At the r2SCAN+SOC level, In5N2PAs2 (R3m, No. 160) (+1.6% (0001) biaxial strain) shows a density of states N(E) averaged over approximately E_F ± 0.2 eV of 0.074 states/eV per atom. At the DFT-LDA level, CdY2Ag (Fm-3m, No. 225) shows a density of states N(E) averaged over approximately E_F ± 0.2 eV of 0.958 states/eV per atom, a ⟨v_F⟩ of 3.363 10⁵ m/s, a Voigt–Reuss–Hill shear modulus of 26.07 GPa, a Hill-averaged Young's modulus of 70.22 GPa, an elastic stiffness constant C11 of 95.08 GPa and an elastic stiffness constant C12 of 67.15 GPa. According to DFT (PBEsol), Ga2AlN2Sb (Cm, No. 8) has a density of states N(E) averaged over approximately E_F ± 0.2 eV of 0.214 states/eV per atom. According to BEEF-vdW, LaYPdGa (Amm2, No. 38) has a density of states N(E) averaged over approximately E_F ± 0.2 eV of 0.938 states/eV per atom and a ⟨v_F⟩ of 2.628 10⁵ m/s. At the AM05 level, MgMnPd4Au2N2 (I4/mmm, No. 139) (remark: not the ground state) shows a density of states N(E) averaged over approximately E_F ± 0.2 eV of 0.366 states/eV per atom, a spin polarization near the Fermi level of 7.11 % and a highest spin moment of any atom of 3.306 μB. At the PBEsol+SOC level, Fe2Zn3 (P-3m1, No. 164) shows a density of states N(E) averaged over approximately E_F ± 0.2 eV of 0.749 states/eV per atom, a highest spin moment of any atom of 2.155 μB and a maximum absolute m_orb over all atomic sites of 0.066 μB. At the HISS level, B2 RhIn (+1.6% (110) biaxial strain, out-of-plane dimension fixed) shows a density of states N(E) averaged over approximately E_F ± 0.2 eV of 0.398 states/eV per atom, a ⟨v_F⟩ of 5.381 10⁵ m/s, an elastic strain energy of 10.14 meV/atom and an average of the two in-plane principal stresses (tension taken as positive) of 5.888 GPa. Measurements on unstrained Co (P63/mmc) find an ordered moment of 1.71 μB (powder, for Co). According to AM05, hcp Co (P63/mmc) (+3% shear strain between [1-100] and [0001]) has a density of states N(E) averaged over approximately E_F ± 0.2 eV of 0.833 states/eV per atom, a ⟨v_F⟩ of 3.515 10⁵ m/s, a spin polarization near the Fermi level of -63.14 %, a highest spin moment of any atom of 1.681 μB, an elastic strain energy of 3.373 meV/atom and a shearing stress (τ) of 3.413 GPa. At the rSCAN level, PtPd3 (P-6m2) (on the lattice of PtAu3) shows a density of states N(E) averaged over approximately E_F ± 0.2 eV of 2.398 states/eV per atom and a ⟨v_F⟩ of 2.251 10⁵ m/s. According to hybrid DFT (HSE06), alpha-Pt2Si has a density of states N(E) averaged over approximately E_F ± 0.2 eV of 0.205 states/eV per atom and a ⟨v_F⟩ of 12.61 10⁵ m/s. At the DFT (r2SCAN) level, LaPdZn2Al (Imm2, No. 44) shows a density of states N(E) averaged over approximately E_F ± 0.2 eV of 0.648 states/eV per atom, a Voigt–Reuss–Hill shear modulus of 21.69 GPa, a Hill-averaged Young's modulus of 59.99 GPa, a Voigt-Reuss-Hill Poisson ratio ν_VRH of 0.383, a polycrystalline longitudinal sound velocity of 4.100 km/s and an isotropic aggregate V_S of 1.787 km/s. At the LDA (VWN) level, IrCuAl2 (Cmme) shows a density of states N(E) averaged over approximately E_F ± 0.2 eV of 0.083 states/eV per atom. According to DFT (PBEsol), Mg3GaN3 (P4/mmm, No. 123) has a density of states N(E) averaged over approximately E_F ± 0.2 eV of 0.304 states/eV per atom, a Voigt–Reuss–Hill shear modulus of 50.67 GPa, a Hill-averaged Young's modulus of 130.9 GPa, an elastic stiffness constant C11 of 191.8 GPa, an elastic stiffness constant C12 of 63.58 GPa and an elastic stiffness constant C13 of 45.77 GPa. At the DFT (PBEsol) level, TiIrRhPt (Pmmm, No. 47) (uniaxial ε_[100] = +3%, ε_⊥ = 0) shows a density of states N(E) averaged over approximately E_F ± 0.2 eV of 0.539 states/eV per atom, a ⟨v_F⟩ of 4.947 10⁵ m/s, an elastic strain energy of 17.07 meV/atom and a uniaxial stress σ (positive in tension) of 12.38 GPa. According to DFT (PBEsol), Co2N (Pnnm) (+0.8% biaxial strain in the (001) plane) has a density of states N(E) averaged over approximately E_F ± 0.2 eV of 0.877 states/eV per atom, an elastic strain energy of 1.393 meV/atom and an average of the two in-plane principal stresses (tension taken as positive) of 3.145 GPa. At the WC level, Ag7Sn (Fm-3m, No. 225) shows a density of states N(E) averaged over approximately E_F ± 0.2 eV of 0.257 states/eV per atom.